First-principles data

* zinc-blende BP [F-43m], +1.5% shear strain between [110] and [001]: r2SCANh calculated Eg^dir 4.043 eV, E_strain 1.665 meV per atom, τ_shear 3.053 GPa; vs experiment: BP (F-43m): smallest direct gap 4.25 eV (film, photo- and electroreflectance)
* potassium strontium antimonide KSrSb [F-43m]: DD-RSH-CAM calculated Eg^dir 2.401 eV